Computed values

With r²SCAN, we obtain for tetragonal MoFePt₂ [P4/mmm] a formation energy of -0.3 eV atom⁻¹.
With PBEsol, we obtain for LiPdCu6 [P4/mmm] (1 + 1 superlattice) an elastic Debye temperature θD of 367.0 K.
With r²SCAN, we obtain for tetragonal YScN₂ [P4/nmm] (2:2 superlattice) a formation energy of -2.1 eV atom⁻¹.
Calculations on tetragonal Y₂CuInC [P4/mmm] with LDA+U yield a D(E) averaged from about 0.4 eV below to about 0.4 eV above EF of 0.706 states/eV per atom.
Calculations on scheelite CaWO₄ with PET-OMat-S (machine-learned potential) yield an atomic volume of 14 Å3/atom. Measurements on CaWO4 (I41/a) find a volume of 13.03 Å³/atom (diffraction).
With r²SCAN, we obtain for monoclinic AgPtCu₂ [P2/m] (3:3 superlattice) a calculated bandgap energy of 0.0 eV.
Calculations on monoclinic Ag₄InGa [C2/m] (2:2 superlattice) with MACE-MPA-0 (machine-learned potential) yield an atomic volume of 19 Å3/atom.
With PBEsol, we obtain for Y3PdZn2 [P4/mmm] an atomic volume of 21 Å3/atom.
Calculations on Ga4P2AsSb [I-4] with PBEsol yield an electron band mass of 0.06 m_e.
Calculations on orthorhombic Rh₂CoAl₃ [Cmmm] with PBEsol yield a D(E) averaged from about 0.4 eV below to about 0.4 eV above EF of 0.401 states/eV per atom.
Calculations on orthorhombic ScAlTe₃ [Pmm2] (2:2 superlattice) with PBEsol yield an electron band mass of 2.15 m_e.
With PBEsol, we obtain for Sc2NiPd [P4/mmm] (2 + 2 superlattice) a formation energy of -0.7 eV atom⁻¹.
With HSE06, we obtain for α-cristobalite SiO2 [P41212] an electron band mass of 0.55 m_e. Measurements on SiO2 (amorphous) find an electron mass of 0.5 m_e (film, tunnelling effective mass, thermally grown thin oxide, Fowler-Nordheim tunnelling).
Calculations on orthorhombic ZrGe₂ [Fddd] with SCAN yield a D(E) averaged from about 0.4 eV below to about 0.4 eV above EF of 0.338 states/eV per atom.
With PBEsol, we obtain for rhombohedral Ta₄Nb₂Mo₃W₃ [R3̄m] (1:1 superlattice) a formation energy of 0.1 eV atom⁻¹.
Calculations on HfInN2 [P4/nmm] (4 + 4 superlattice) with PBEsol yield an atomic volume of 12 Å3/atom.
With r²SCAN, we obtain for rhombohedral SmScAs₂ [R3̄m] an atomic volume of 24 Å3/atom.
With r²SCAN, we obtain for rhombohedral Ni₆MnBi [R3̄m] (2:2 superlattice) a D(E) averaged from about 0.4 eV below to about 0.4 eV above EF of 0.626 states/eV per atom, a spin polarisation in the vicinity of the Fermi level of -28.79 % and a highest spin moment of any atom of 3.684 Bohr magnetons.
Calculations on OsRuN4 [Pmn21] (2 + 2 superlattice) with r²SCAN yield an avg. distance from Os to its 6 NNs of 2.078 angstrom.
With WC, we obtain for monoclinic CuPtCo₂O₄ [P2/m] (1:1 superlattice) a D(E) averaged from about 0.4 eV below to about 0.4 eV above EF of 0.427 states/eV per atom.
With r²SCAN, we obtain for rhombohedral Ti₃Ag₃Pt₂ [R3̄m] (1:1 superlattice) a D(E) averaged from about 0.4 eV below to about 0.4 eV above EF of 1.015 states/eV per atom.
With r²SCAN, we obtain for trigonal ScInTe₂ [P3̄m1] (1:1 superlattice) a density of 5.463 g/cm^3, a nearest-neighbor distance averaged over all atoms of 3.074 angstrom, a cell length a of 4.217 angstrom, a c lattice constant of 8.191 angstrom, an avg. distance from Sc to its 6 NNs of 2.954 angstrom and an avg. distance from In to its 6 NNs of 3.435 angstrom.
Calculations on monoclinic Ag₂Au₂SnGeO₄ [C2] (1:1 superlattice) with r²SCAN yield an atomic volume of 16 Å3/atom.
Calculations on orthorhombic Cu₄Ge₂Se₃S₃ [Pmm2] (1:1 superlattice) with r²SCAN yield an atomic volume of 20 Å3/atom.